According to r2SCAN+rVV10, the (210) CsBaAsSe4 surface [Pnma] has a specific surface energy of 0.3 J/m^2.
According to r2SCAN, of the electrons alone, at long wavelengths, V2Mo2O11 [R-3m] has an optical anisotropy Δn of 0.382 and a n of 2.718.
At the r2SCAN, quasi-harmonic to first order level, BaMg2Si2O7 [C2/c] shows a r²SCAN orientation-averaged coefficient of linear thermal expansion at 300 K of 11.1 ppm/K, an average linear thermal expansion coefficient from 300 to 1000 K calculated with r2SCAN of 12.6 ppm/K, an average Grüneisen parameter at 300 K (r2SCAN) of 1.00, a constant-volume thermal pressure coefficient at 300 K from the r2SCAN functional of 2.14 MPa/K, an α_a (300 K, r2SCAN) of 12.9 ppm/K and a r2SCAN b-axis CTE at 300 K of 13.8 ppm/K.
According to r²SCAN, the (001) NaCaTi2W2FeCo3As6 surface [Pm] (non-spin-polarized) (remark: may be polar) has a specific surface energy of 1.0 J/m^2.
At the r²SCAN level, Sr2C12HF [P-6m2] shows an electron-phonon resistivity at 300 K along the direction of highest conductivity of 5.70 μΩ·cm.
At the r2SCAN+rVV10 level, the (001) surface of Ta2As [P4/nmm] shows a specific surface energy of 0.5 J/m^2.
According to r²SCAN, AgCuHgSiTe4 [I-4] (temperature: 300) has a lattice thermal conductivity κ_L in the c direction at 300 K from the phonon BTE with the r2SCAN functional of 0.96 W/m-K.
According to phonons alone in r2SCAN, at 300 K, Li2La3Se4 [R-3m] (spin-orbit: if heavy) has an intrinsic (phonon-limited) resistivity ρ_e-ph at T = 300 K (r²SCAN plus SOC correction, if any) of 71.58 μΩ·cm and an electron λ_mfp (300 K, r2SCAN, any SOC correction applied) of 3.2 nm.
According to r²SCAN, the (01-13) W2Re6B surface [P-3m1] has a specific surface energy of 2.6 J/m^2.
According to r²SCAN, the (113) Pt5ZnAs surface [P4/mmm] has a WF of 5.2 eV.
At the GGA-PBEsol level, Ti2NbHgB4 [P-6m2] shows a mass per unit volume of 8.02 g/cm3, an E_hull (compound itself excluded from the hull) of 59 meV atom⁻¹ and an electronic density of states at the Fermi level N(E_F) of 0.35 per eV per atom.
According to HSE, SbAsTe3 [Pnma] has a calculated lowest direct bandgap of 0.91 eV.
At the Boltzmann equation in the hybrid HSE06, with Si's mass set to 72.6 level, BeSiO3 [Aem2] (temperature: 300, grain: 20, mass of: Si, mass: 72.6) shows a HSE06 mean phonon thermal conductivity κ_ph from the Boltzmann transport equation for 20 nm grains at 300 K with the mass of one atomic species altered of 8.81 W/m-K.
According to r²SCAN, the (331) LiAgSb surface [F-43m] (remark: perhaps lowered by a distortion) has a specific surface energy of 0.6 J/m^2.
At the r²SCAN level, Re2BeB3 [P3m1] shows a shear modulus of 212 GPa and a Young's modulus of elasticity of 511 GPa.
At the r2SCAN+rVV10 level, Ba3P [P6_3/mcm] (remark: the magnetic order is undecided) shows a largest local moment of 0.05 μB, a saturation magnetic polarisation J_s of 0.04 T and an unsigned degree of spin polarisation at E_F of 10 %.
At the r2SCAN+U level, CuPt3O6 [Cmmm] shows a mean atomic volume of 11 A^3/atom.
According to HSE, CaLa(O2)2F [Cm] has a calculated E_gap of 5.5 eV.
According to HSE, ZrTiO4 [P2/c] has a calculated lowest direct bandgap of 4.43 eV. Measurements on ZrTiO4 (alloy, Pbcn) find a band gap of 3.65 eV (diffuse reflectance at room temperature).
According to r²SCAN, LiLaMg2 [F-43m] has a mean atomic volume of 26 A^3/atom.
At the r2SCAN with the gap of G0W0 from r2SCAN, with independent particles level, MgTi2Ta2O10 [P4_2/mnm] (gap: G0W0, wavelength: 450, height: 90) shows a maximum refractive index over all polarization directions at a wavelength of 450 nm of 2.39.
At the r2SCAN+rVV10 level, the (102) Li3InBi2 surface [I-42d] shows a specific surface energy of 0.5 J/m^2.
According to r²SCAN, calcite LuBO3 has a mean linear thermal expansion coefficient at 300 K within the full quasi-harmonic approximation (r2SCAN) of 3.6 ppm/K, a fraction of the positive contribution to thermal expansion canceled by modes with negative Grüneisen parameters at 300 K (r2SCAN) of 14 %, a r²SCAN coefficient of thermal expansion along the direction of lowest expansion at 300 K of -0.7 ppm/K, a maximum coefficient of linear thermal expansion in any direction at 300 K (r2SCAN) of 12.0 ppm/K, a r2SCAN thermal expansion anisotropy α_max − α_min over the three axes at 300 K of 12.7 ppm/K and a lowest axial thermal expansivity at 300 K from DFT with the r2SCAN functional of -0.7 ppm/K. In experiments on it, the linear thermal expansion coefficient is 11.69 10⁻⁶/K (along c, 293 K, high-temperature powder XRD).
At the r2SCAN+U level, YMnFeO5 [Pbam] shows a bulk modulus B of 183 GPa.